When CdMgCs2AsP (#24) is calculated with DFT (PBEsol), the ΔHf is -0.5 eV atom⁻¹.
We ran DFT (PBEsol) on MgHgS2 (Pmn21) and found that its ΔHf is -0.8 eV atom⁻¹.
We ran r2SCAN+SOC on NbTa2ZrSi2 (#8) and found that its ΔHf is -0.6 eV atom⁻¹.
We ran RPA@r2SCAN on VRuSi (P63/mmc) and found that its ΔHf is -0.5 eV atom⁻¹.
We ran HSE06 hybrid DFT on RuNbSi2 (#129) and found that its ΔHf is -0.5 eV atom⁻¹.
We ran DFT-LDA on ZnCsSb (#194) (remark: doubtful: it includes the strain energy of another functional's geometry) and found that its ΔHf is -0.4 eV atom⁻¹.
We ran PET-OMAD-S (machine-learned potential) on Au2Y (#139) and found that its ΔHf is -0.9 eV atom⁻¹. In experiments on Au2Y (I4/mmm), the formation enthalpy is -253.8 kJ/mol, or -0.8768 eV/atom (high-temperature direct synthesis calorimetry).
We ran MACE-MPA-0 (machine-learned potential) on CsKBaMnBr6 (P3m1) and found that its ΔHf is -1.7 eV atom⁻¹.
When Ni3CoRhNb (#160) is calculated with PET-OMat-S (machine-learned potential) (remark: not the ground state), the ΔHf is -0.2 eV atom⁻¹.
When GaInZnSe2STe (#1) is calculated with r2SCAN meta-GGA, the ΔHf is -0.7 eV atom⁻¹.
We ran DFT (PBEsol) on half-Heusler PtTiGe (#216) and found that its ΔHf is -0.9 eV atom⁻¹.
When GaAlBaO4 (#1) is calculated with r2SCAN meta-GGA, the ΔHf is -2.9 eV atom⁻¹.
We ran PET-MAD-S 1.6 (machine-learned potential) on AlGa3In3P7 (#160) and found that its ΔHf is -0.5 eV atom⁻¹.
When Co2YSiP (#107) is calculated with r2SCAN meta-GGA, the ΔHf is -0.9 eV atom⁻¹.
We ran PBEsol+D3 on HgCd3Se2Te2 (Cmm2) and found that its ΔHf is -0.3 eV atom⁻¹.
When SnSiS2Se2 (#5) is calculated with r2SCAN meta-GGA, the ΔHf is -0.5 eV atom⁻¹.
When SnNa2GeI6 (#146) is calculated with r2SCAN meta-GGA, the ΔHf is -1.0 eV atom⁻¹.
We ran DFT-LDA on W3VCN3 (#38) (remark: doubtful: it includes the strain energy of another functional's geometry) and found that its ΔHf is -0.7 eV atom⁻¹.
We ran AM05 on Li4RbCsSb2 (#25) and found that its ΔHf is -0.5 eV atom⁻¹.
We ran AM05 on Mg2HgZn2Te5 (R3m) and found that its ΔHf is -0.4 eV atom⁻¹.
We ran r2SCAN+rVV10 on HfTe2 (I4/mmm) and found that its ΔHf is -0.3 eV atom⁻¹.
We ran PET-OMAD-S (machine-learned potential) on half-Heusler IrTiSb and found that its ΔHf is -0.8 eV atom⁻¹.
When Ba3B2Sn3O12 (P-62m) is calculated with DFT-LDA (remark: doubtful: it includes the strain energy of another functional's geometry), the ΔHf is -2.6 eV atom⁻¹.
When AlCdCuTe3 (#8) is calculated with HSE06 hybrid DFT, the ΔHf is -0.5 eV atom⁻¹.
We ran r2SCAN meta-GGA on CuCo2Hf (#123) and found that its ΔHf is -0.1 eV atom⁻¹.
We ran TPSS on WTaHf2C4 (#139) (remark: doubtful: it includes the strain energy of another functional's geometry) and found that its ΔHf is -0.7 eV atom⁻¹.
We ran DFT-LDA on CoW2 (#69) and found that its ΔHf is 0.1 eV atom⁻¹.
When VRh2Ag (Ama2) is calculated with PET-OMat-S (machine-learned potential), the ΔHf is -0.1 eV atom⁻¹.
When HfMg2O4 (#12) is calculated with RPA@r2SCAN, the ΔHf is -3.3 eV atom⁻¹.
When Y2OS2 (#36) is calculated with DFT-LDA (remark: doubtful: it includes the strain energy of another functional's geometry), the ΔHf is -3.0 eV atom⁻¹.
When Au2InSb (#166) is calculated with PET-OMat-S (machine-learned potential) (remark: doubtful: it relaxed to a cell whose proportions differ from the given one's by over 8%), the ΔHf is -0.1 eV atom⁻¹.
When SnIn2I4 (#12) is calculated with DFT (PBEsol), the ΔHf is -0.6 eV atom⁻¹.